First-principles data

At the GGA-PBEsol level, Tl3AsSe2S (space group Cm) (at 4 GPa) shows a lattice constant a of 7.006 Å, a cell parameter along the b axis of 9.245 Å, a c lattice constant of 5.871 Å, a density of 8.604 g cm⁻³, an average nearest-neighbor distance of 2.616 Å and a shortest Se–neighbor distance in the first coordination shell of 2.414 Å.
According to GGA-PBE, Zr3AlN (space group Cmcm) has a lattice constant a of 3.368 Å, a cell parameter along the b axis of 11.57 Å, a c lattice constant of 9.010 Å, a density of 5.954 g cm⁻³ and an average nearest-neighbor distance of 2.398 Å. When it is measured, a = 3.369, b = 11.498, c = 8.982 Å (single crystal, single-crystal X-ray diffraction, on the paper's own axes).
According to rev-vdW-DF2, MoReS3Se (space group Pmm2) (+1.6% uniaxial strain along [010]) has a lattice constant a of 3.154 Å, a cell parameter along the b axis of 12.70 Å, a c lattice constant of 5.526 Å, a density of 6.861 g cm⁻³, an average nearest-neighbor distance of 2.424 Å and a shortest Mo–neighbor distance in the first coordination shell of 2.397 Å.
According to GGA-PBEsol, CoPtSi2 (space group Pmc21) has a lattice constant a of 3.369 Å, a cell parameter along the b axis of 5.891 Å, a c lattice constant of 5.264 Å, a density of 9.859 g cm⁻³, an average nearest-neighbor distance of 2.291 Å and a shortest Co–neighbor distance in the first coordination shell of 2.258 Å.
According to GGA-PBEsol, In6As5Sb (space group P3m1) (-4.5% biaxial strain in the (11-20) plane) has a lattice constant a of 4.255 Å, a c lattice constant of 20.41 Å, a density of 5.912 g cm⁻³, an average nearest-neighbor distance of 2.590 Å, a shortest Sb–neighbor distance in the first coordination shell of 2.704 Å and a first-shell Sb bond distance (max.) of 2.746 Å.
At the GGA-PBE level, Ag2ClBr (space group R-3m) shows a lattice constant a of 4.056 Å, a c lattice constant of 19.77 Å, a density of 5.856 g cm⁻³ and an average nearest-neighbor distance of 2.846 Å.
According to GGA-PBEsol, Ir7Ni (space group C2/m) has a lattice constant a of 9.318 Å, a cell parameter along the b axis of 5.376 Å, a c lattice constant of 4.646 Å, a density of 21.26 g cm⁻³, an average nearest-neighbor distance of 2.673 Å and a conventional unit cell angle β of 109.5 °.
According to r²SCAN, In8P7As (space group R3) (-3.6% uniaxial strain along [0001]) has a lattice constant a of 10.37 Å, a c lattice constant of 12.10 Å, a density of 5.354 g cm⁻³, an average nearest-neighbor distance of 2.533 Å, a shortest As–neighbor distance in the first coordination shell of 2.583 Å and a first-shell As bond distance (max.) of 2.676 Å.
According to GGA-PBE, Ba3Zr2S7 (space group I4/mmm) (-2.4% biaxial strain in the (001) plane) has a lattice constant a of 4.903 Å, a c lattice constant of 26.10 Å, a density of 4.334 g cm⁻³, an average nearest-neighbor distance of 2.679 Å, a shortest Zr–neighbor distance in the first coordination shell of 2.454 Å and a first-shell Zr bond distance (max.) of 2.622 Å. Measurements on unstrained Ba3Zr2S7 (I4/mmm) find a = 4.998, c = 25.502 Å (295 K).
According to r2SCAN+D3(BJ), Cu2ZnSnO4 (space group P4mm) has a lattice constant a of 3.830 Å, a c lattice constant of 7.430 Å, a density of 5.717 g cm⁻³, an average nearest-neighbor distance of 1.982 Å, a shortest Zn–neighbor distance in the first coordination shell of 1.974 Å and a first-shell Zn bond distance (max.) of 1.974 Å.
According to GGA-PBEsol, Fe3C (space group Pnma) (+0.75% biaxial strain in the (100) plane) has a lattice constant a of 4.923 Å, a cell parameter along the b axis of 6.711 Å, a c lattice constant of 4.425 Å, a density of 8.158 g cm⁻³, an average nearest-neighbor distance of 1.951 Å and a shortest Fe–neighbor distance in the first coordination shell of 1.940 Å. In the lab, Fe3C (Pnma) shows a = 5.084, b = 6.74, c = 4.514 Å (100 K, diffraction, on the paper's own axes). In the lab, unstrained Fe3C (Pnma) shows a density of 7.694 g/cm³ (298 K).
At the DFT-LDA level, Sc2GaAlO6 (space group P-6m2) (-1% biaxial strain in the (0001) plane) shows a lattice constant a of 3.197 Å, a c lattice constant of 11.62 Å, a density of 4.560 g cm⁻³, an average nearest-neighbor distance of 1.920 Å, a shortest Al–neighbor distance in the first coordination shell of 1.846 Å and a first-shell Al bond distance (max.) of 1.852 Å.